optB88-vdW gives ferrous orthosilicate olivine (remark: in its own antiferromagnetic order) a magnetic moment per atom of 0.0 μB per atom.

revPBE predicts that HgBa2S5 (Pnma) has a formation energy from the elements of -1.1 eV/atom.

revTPSS predicts that defect stannite In2HgTe4 has a V/N of 35 Å^3/atom. Measurements on In2HgTe4 (I-4) find a volume of 33.81 Å³/atom (diffraction).

vdW-DF3-opt2 gives zinc-blende aluminum antimonide a V/N of 30 Å^3/atom. In experiments on it, the volume is 28.86 Å³/atom (diffraction).

DFT-HSE06 gives Cs2AgSbCl6 double perovskite (Fm-3m) a lattice parameter a of 10.798 Å. When it is measured, a = 10.664 Å (single crystal, 213 K, single-crystal X-ray diffraction).

PBE0 predicts that delta-tantalum mononitride (Fm-3m) has a V/N of 11 Å^3/atom. In experiments on TaN (P6/mmm), the volume is 11.28 Å³/atom (diffraction).

DFT-PBEsol gives cubic SrTiO3 (Pm-3m) an incompressibility of 186 GPa. Experiment gives it a bulk modulus of 173.3 GPa (cubic perovskite).

r²SCAN+D3 gives tetragonal strontium molybdate (remark: without LO-TO splitting) a top zone-centre optical mode of 906 cm-1. Experiment gives it a highest zone-centre phonon of 888 cm⁻¹ (spontaneous Raman).

BEEF-vdW gives H-phase Ti2CS an incompressibility of 176 GPa. Measurements on Ti2CS (P63/mmc) find a bulk modulus of 191 GPa (powder, 298 K, high-pressure XRD).

RPBE predicts that portlandite slaked lime (remark: the highest of several in any direction) has a zone-centre longitudinal optic mode frequency of 3751 cm-1.

BEEF-vdW predicts that pyrite-type ruthenium(IV) oxide has a formation energy from the elements of -0.9 eV/atom. When RuO2 (P42/mnm) is measured, the formation enthalpy is -305.1 kJ/mol, or -1.054 eV/atom (298 K, Kubaschewski thermochemical tables).

RPBE gives wittichenite (Cu3BiS3) (remark: the highest of several in any direction) a zone-centre longitudinal optic mode frequency of 311 cm-1.